When CdAlInGeSbAs<sub>3</sub> [P1] is calculated with GGA-PBEsol (remark: doubtful: the gap is so narrow that the bands may be crossed or inverted), the computed band gap is 0.07 eV.
We ran AM05 on Zr<sub>2</sub>TaSiC<sub>4</sub> [P3m1] ((11-20) biaxial strain, ε = +1.5%) and found that its computed band gap is 0.00 eV.
When the indium aluminum gallium selenide In<sub>2</sub>AlGaSe<sub>4</sub> [C2] is calculated with r²SCAN+rVV10, the computed band gap is 0.35 eV.
When cubic double perovskite Sr<sub>2</sub>AlTaO<sub>6</sub> (at a pressure of 2.5 GPa) is calculated with HSE, the computed band gap is 5.23 eV.
When Sb<sub>2</sub>Se<sub>2</sub>Te [R3m] (uniaxial [1-100] strain of +1.2%) is calculated with LC-ωPBE, the computed band gap is 4.42 eV.
We ran DSH on rock-salt SrSe ((001) biaxial strain, ε = -1.2%) and found that its computed band gap is 3.65 eV. In the lab, unstrained SrSe (NaCl type, Fm-3m) shows an optical gap of 3.73 eV (300 K, absorption edge).
When Cd<sub>3</sub>ZnS<sub>3</sub>Te [Pm] ((010) biaxial strain, ε = -1%) is calculated with PBEsol+SOC, the computed band gap is 0.63 eV.
We ran HISS+SOC on VRu2Zn [Fm-3m] (at 10 GPa) and found that its computed band gap is 0.00 eV.
We ran DD-RSH-CAM on the lead hafnium oxide PbHfO<sub>3</sub> [R-3] and found that its computed band gap is 4.62 eV. In experiments on PbHfO3 (perovskite, Pbam), the band gap is 3.4 eV (optical measurement).
We ran GGA-PBEsol on ordered Mg<sub>0.25</sub>Hg<sub>0.75</sub>Te [P3m1] and found that its computed band gap is 0.00 eV.
We ran r²SCAN+D3(BJ) on the silver mercury gallium selenide AgHg<sub>2</sub>GaSe<sub>4</sub> [I-42m] (remark: doubtful: the gap is so narrow that the bands may be crossed or inverted) and found that its computed band gap is 0.07 eV.
When Ga<sub>3</sub>BP<sub>4</sub> [R3m] is calculated with GW (G₀W₀@r²SCAN), the computed band gap is 1.63 eV.
When La<sub>2</sub>Y<sub>2</sub>O<sub>4</sub>TeSe [Amm2] ((001) biaxial strain, ε = -2%) is calculated with GGA-PBEsol, the computed band gap is 2.13 eV.
When intermetallic Mo<sub>2</sub>Al<sub>3</sub> [Fdd2] (at the lattice parameters of Nb<sub>2</sub>Al<sub>3</sub>) is calculated with HISS+SOC, the computed band gap is 0.00 eV.
We ran LAK on Al<sub>2</sub>Sn<sub>2</sub>Se<sub>3</sub>S [Fmm2] (uniaxial [010] strain of -1.5%) and found that its computed band gap is 0.00 eV.
We ran HISS on the barium lanthanum palladium phosphide BaLaPd<sub>2</sub>P<sub>2</sub> [C2/m] and found that its computed band gap is 0.00 eV.
We ran HSEsol on intermetallic MgCo [P4/mmm] and found that its computed band gap is 0.00 eV.
We ran GGA-PBEsol on BeCd2Te3 [Cmc21] (on the lattice of BeHg2Te3) and found that its computed band gap is 1.39 eV.
We ran HSE on VPdGa2 [P4/mmm] (on the lattice of VNiGa2) and found that its computed band gap is 0.00 eV.
When L12 VPt<sub>3</sub> (+2% [111] uniaxial strain, lateral dimensions fixed) is calculated with HSE, the computed band gap is 0.00 eV.
When PbNb2O6 [C2/m] is calculated with RS-DDH, the computed band gap is 4.18 eV.
When HfPbGe2O8 [Pmmm] is calculated with DD-RSH-CAM, the computed band gap is 3.27 eV.
We ran HSE12s+SOC on intermetallic Zr<sub>3</sub>PtCu<sub>2</sub>Al<sub>3</sub> [P-62m] and found that its computed band gap is 0.00 eV.
When SNF [P-421c] (at 4 GPa) is calculated with DD-r²SCANH, the computed band gap is 5.98 eV.
We ran HISS on Mg<sub>2</sub>Sc<sub>2</sub>N<sub>2</sub>SO [I4/mmm] and found that its computed band gap is 2.57 eV.
We ran r²SCANh on ordered Sc<sub>0.5</sub>Al<sub>0.5</sub>N [R-3m] (uniaxial [11-20] strain of -1.6%) and found that its computed band gap is 1.82 eV.
We ran B3LYP on Al<sub>2</sub>NP [Pmc2<sub>1</sub>] (uniaxial [010] strain of -1.5%) and found that its computed band gap is 2.10 eV.
We ran HSE on CaF2-type NiSi<sub>2</sub> ((111) biaxial strain, ε = +2.4%) and found that its computed band gap is 0.00 eV.
We ran r²SCAN+rVV10 on the manganese selenide MnSe<sub>2</sub> [P-3m1] (at the lattice parameters of MnS<sub>2</sub>) and found that its computed band gap is 0.00 eV.
We ran HSE on the magnesium lead tin telluride MgPbSn<sub>2</sub>Te<sub>4</sub> [P2/m] and found that its computed band gap is 0.24 eV.
We ran HSE on delafossite ScCuO2 [R-3m] and found that its computed band gap is 3.63 eV. When it is measured, the optical gap is 3.88 eV (3-layer polytype, powder, UV-vis absorption spectra).
We ran DD-r²SCANH on the yttrium scandium indium nitride YScIn<sub>2</sub>N<sub>4</sub> [R-3m] and found that its computed band gap is 3.20 eV.